Ac3InN in Pm-3m / DFT-PBEsol / average volume per atom 29.4 A^3/atom
Ba3Au in R-3m / DFT (r2SCAN) / average volume per atom 55.1 A^3/atom
orthorhombic Cs$_2$Se$_3$S$_2$ in Cmc2$_1$ / DFT (r2SCAN) / average volume per atom 33.1 A^3/atom
orthorhombic iridium beryllium boride IrBeB in Pmn2$_1$ / DFT (r2SCAN) / average volume per atom 10.0 A^3/atom
rhombohedral potassium lithium gallium hydride KLiGaH$_5$ in R3 / DFT-PBE / average volume per atom 16.0 A^3/atom
cubic niobium tin arsenide Nb$_6$SnAs in Pm-3 / r2SCAN+rVV10 / average volume per atom 17.6 A^3/atom
UTiV2O10 in Fddd / DFT (r2SCAN) / average volume per atom 12.3 A^3/atom
ZrTiS4 in P2/m / r2SCAN+rVV10 / average volume per atom 21.1 A^3/atom
orthorhombic Y$_3$Pt$_2$Ge$_2$Sb in Cmcm / DFT (r2SCAN) / average volume per atom 21.6 A^3/atom
hexagonal niobium diboride in P6$_3$/mmc / DFT (r2SCAN) / average volume per atom 10.5 A^3/atom
cubic cesium silver iodide Cs$_2$AgI in Fm-3m / r2SCAN+rVV10 / average volume per atom 44.6 A^3/atom
hexagonal Li-Mg-Sn compound LiMgSn in P-62m / DFT-PBEsol / average volume per atom 21.4 A^3/atom
tetragonal Ra-Ca-Bi compound RaCaBi in I4/mmm / r2SCAN+rVV10 / average volume per atom 41.0 A^3/atom
rhombohedral lithium tin bromide LiSnBr$_3$ in R3c / r2SCAN+rVV10 / average volume per atom 28.8 A^3/atom
Lu(SeO3)F in P21/m / DFT (r2SCAN) / average volume per atom 16.0 A^3/atom
hexagonal Sc-Hf-Zr compound ScHfZr$_2$ in P-6m2 / DFT-PBE / average volume per atom 23.4 A^3/atom
defect chalcopyrite cadmium indium telluride / r2SCAN+rVV10 / average volume per atom 35.3 A^3/atom [measured: volume = 34.10 Å³/atom (diffraction)]
orthorhombic magnesium orthostannate in Pbam / DFT (r2SCAN) / average volume per atom 11.1 A^3/atom
triclinic SrS$_3$O$_{10}$ in P1 / r2SCAN+rVV10 / average volume per atom 14.7 A^3/atom
tetragonal Zr$_4$Si$_3$Sb$_5$ in P-4m2 / r2SCAN+rVV10 / average volume per atom 21.1 A^3/atom
tetragonal Li-Y-Au compound Li$_2$YAu$_4$ in I4/mmm / DFT-PBE / average volume per atom 18.6 A^3/atom
cubic Ta-Ru-Zn compound TaRu$_2$Zn in Fm-3m / DFT (r2SCAN) / average volume per atom 14.5 A^3/atom
Ra₂ScPaO₆ in Fm3̄m / r2SCAN+rVV10 / average volume per atom 15.9 A^3/atom
orthorhombic Ga-Al compound GaAl in Cmcm / DFT (r2SCAN) / average volume per atom 16.8 A^3/atom